Within r2SCAN+D3(BJ)-ATM, rhombohedral Zn$_4$BeS$_3$Te$_2$ (space group R3m) (-2% biaxial strain in the (10-10) plane) is found to have a calculated energy band gap of 0.9 eV.
tetragonal CdSiP$_2$ (space group I$\bar{4}$2d) (-1.5% biaxial strain in the (001) plane, other dimensions held) was studied in PBEsol, where its elastic strain energy equals 6.006 meV atom⁻¹ and its average in-plane stress (σ$_{xx}$ + σ$_{yy}$)/2 (tensile > 0) equals -2.983 GPa.
B1 ZnO (-1.5% uniaxial strain along [001]) was studied in r²SCAN, where its mean atomic volume equals 10 Å³ per atom. When unstrained ZnO (P63mc) is measured, the volume is 11.80 Å³/atom (diffraction).
γ-Ge3N4 (space group Fd-3m) was studied in Hartree-Fock, where its mean atomic volume equals 10 Å³ per atom.
trigonal Ti$_3$SeS$_5$ (space group P31m) was studied in HSE06+D3(BJ), where its calculated energy band gap equals 0.3 eV.
rhombohedral CoRuVSi$_3$ (space group R3m) (+2% biaxial strain in the (0001) plane) was studied in r²SCAN (remark: doubtful: two programs disagree under PBEsol), where its mean atomic volume equals 14 Å³ per atom.
Within PBEsol, cubic Fe$_4$RuHf (space group F$\bar{4}$3m) is found to have a mean atomic volume of 13 Å³ per atom.
Within r²SCAN, monoclinic NbCrSr$_2$O$_6$ (space group C2/m) (remark: not the ground state) is found to have a lowest optical-branch frequency at the BZ center (negative for an imaginary mode) of 31.25 cm-1.
orthorhombic PdRb$_2$F$_3$Cl (space group Amm2) was studied in PET-MAD-S 1.6 (machine-learned potential), where its lowest optical-branch frequency at the BZ center (negative for an imaginary mode) equals 67.74 cm-1.
Within r²SCAN, hexagonal GaNiTi (space group P$\bar{6}$2m) (+0.5% biaxial strain in the (10-10) plane) is found to have a lowest optical-branch frequency at the BZ center (negative for an imaginary mode) of 130.5 cm-1.
Within PET-OMat-S (machine-learned potential), hexagonal Sn$_3$Cu$_2$Sc$_3$ (space group P$\bar{6}$2m) (remark: without LO-TO splitting) is found to have a highest Γ-point phonon frequency of 209 cm-1.
Within rigid-ion Morse (force field), Sc2MgO4 (space group R3m) is found to have an elastic stiffness c44 of 64.96 GPa, a ν (Hill average) of 0.355, an aggregate compressional wave velocity V$_P$ of 8.278 km s⁻¹, a polycrystalline transverse sound velocity of 3.930 km s⁻¹ and an elastic Debye temperature θ$_D$ of 566.7 K.
orthorhombic Ta$_2$O$_5$ (space group Pmmn) (-1% biaxial strain in the (001) plane) was studied in TM, where its mean atomic volume equals 14 Å³ per atom. Experiment gives unstrained Ta2O5 (Pmmm) a volume of 12.73 Å³/atom (diffraction).
Within r2SCAN+D3(BJ), rhombohedral MoZrS$_4$ (space group R3m) is found to have a lowest optical-branch frequency at the BZ center (negative for an imaginary mode) of 29.13 cm-1.
Within vdW-DF-cx, Zr2Co3Al (space group R-3m) is found to have a mean atomic volume of 14 Å³ per atom.
Cd2GeSiBi4 (space group I-4) was studied in HSE06, where its mean atomic volume equals 34 Å³ per atom.
rhombohedral CuAuF$_6$ (space group R$\bar{3}$) was studied in PBEsol, where its lowest optical-branch frequency at the BZ center (negative for an imaginary mode) equals 71.71 cm-1.
Within r2SCAN+D3(BJ)-ATM, orthorhombic Sn$_2$VTiO$_8$ (space group Immm) is found to have a formation energy from the elements of -2.4 eV atom⁻¹.
Within r²SCAN, hexagonal ZnKSb (space group P6$_3$/mmc) is found to have a lattice parameter along the a axis of 4.523 angstrom, a lattice constant c of 10.57 angstrom, a ρ$_{calc}$ of 4.013 g cm⁻³ and a mean nearest-neighbour (NN) spacing of 2.979 angstrom. Measurements on ZnKSb (P63/mmc) find a = 4.54, c = 10.5 Å (diffraction).
Within r2SCAN-L, hexagonal VSe (space group P6$_3$/mmc) (+2% uniaxial strain along [0001], other dimensions held) (remark: not the ground state) is found to have a magnetic moment of 1.5 Bohr magnetons per atom.
Within r²SCAN, Cu2CdGeSeTe3 (space group Cm) (-1.5% biaxial strain in the (001) plane) (remark: without LO-TO splitting) is found to have a highest Γ-point phonon frequency of 237 cm-1.
Within MS-PBEl, L12 AuPd3 (space group Pm-3m) is found to have a mean atomic volume of 15 Å³ per atom.
Within mBJ, Ga2SeTe2 (space group Imm2) is found to have a calculated direct band gap of 1.859 eV. In the lab, Ga2SeTe2 (defect zincblende with ordered vacancy planes, F-43m) shows a band gap of 1.22 eV (optical transmission and reflectance).
Within HSE06, tetragonal PbZnAs$_2$ (space group I$\bar{4}$2d) is found to have a mean atomic volume of 27 Å³ per atom.